According to PBE, γ-CuI has an average volume per atom of 28.4 Å^3/atom. As measured, CuI (F-43m) has a volume of 29.08 Å³/atom (diffraction).

At the revPBE level, tetragonal AlNbC [No. 129] shows a ΔE_f of -0.27 eV/atom.

At the r2SCAN level, hcp Os (+1.6% isotropic strain within the (0001) plane) shows an average volume per atom of 14.3 Å^3/atom. Experimentally, unstrained Os (P63/mmc) has a volume of 13.99 Å³/atom (diffraction).

At the PBEsol level, cubic AlAs (under uniaxial strain of +1.6% in the [001] direction) shows an energy relative to the unstrained structure of 1.309 meV/atom and an applied uniaxial stress (σ > 0 for tension) of 1.185 GPa.

According to PBEsol, tetragonal MoTiN [No. 109] has a mass density of 7.386 g/cm^3, an average nearest-neighbor distance of 2.035 Å, a lattice parameter along the a axis of 4.185 Å, a c-axis lattice parameter of 8.104 Å and a mean N-site bond distance (CN = 6) of 2.075 Å.

At the PBEsol level, tetragonal Hf2Ge [No. 140] shows a (ρλ)_c of 10.20 10⁻¹⁶ Ω m².

At the LDA level, half-Heusler PdMgSb shows an average volume per atom of 19.9 Å^3/atom.

According to PBEsol, B1 InN has a ΔE_f of 0.17 eV/atom. When InN (wurtzite, P63mc) is measured, the formation enthalpy is -4.6 kcal/mol (298 K).